How well do first-principles methods describe L12 ScIn3 (Pm-3m)?

### Volume
| source | value | notes |
|---|---|---|
| measured | 22.18 Å³/atom | diffraction |
| DFT (LDA) | 21.19 Å³/atom | calculated |
| MACE-MPA-0 (machine-learned potential) | 23.33 Å³/atom | calculated |
| DFT (PBEsol) | 21.87 Å³/atom | calculated |

### Lattice constant a
| source | value | notes |
|---|---|---|
| measured | 4.46 Å | diffraction |
| DFT (PBEsol) | 4.439 Å | calculated |